the (010) TiZrGe$_{2}$ surface (Amm2) (7.7-Å-thick slab) was studied in PBEsol (remark: doubtful: it includes the strain energy of another functional's geometry), where its surface formation energy equals 1.8 J/m².
Within r2SCAN, As$_{Te}$ in CdPbSTe (R3m) (doped with 25% arsenic) is found to have a theoretical max. energy gap near E$_{F}$ of 0.294 eV and a theoretical E$_{LUMO}$ − E$_{HOMO}$ of 0.000 eV.
the (010) Al$_{3}$Ag surface (P2/c) (11.5-Å-thick slab) was studied in PBE, where its mean NN distance equals 2.796 Å, its slab thickness d between the centres of the outermost atoms equals 9.931 Å and its smallest interatomic separation equals 2.769 Å.
Within PET-MAD-S 1.6 (machine-learned potential), VTaO$_{5}$ (Pmn2$_{1}$) is found to have an average volume per atom of 13 Å3/atom. In experiments on VTaO5 (Pnma), the volume is 16.19 Å³/atom (diffraction).
An atomically thin sheet of titanium oxybromide (Pmmn) (layer count 2) was studied in rev-vdW-DF2 (remark: doubtful), where its energy of cleavage equals 0.2 J/m².
Within LDA, an atomically thin sheet of SnPb$_{5}$O$_{6}$ (Pm) (1 layer thick) is found to have a harmonic mean of the directional hole effective masses of 5.748 m₀.
Cd$_{4}$S$_{2}$TeSe (I-42m) was studied in PBEsol (remark: doubtful), where its mean high-frequency relative permittivity equals 8.207 and its static refractive index n(0) averaged over directions equals 2.865.
Within PBE, RbBiO3 (Pm-3m) is found to have a density of states within about 0.4 eV of the Fermi energy of 0.314 states/eV per atom.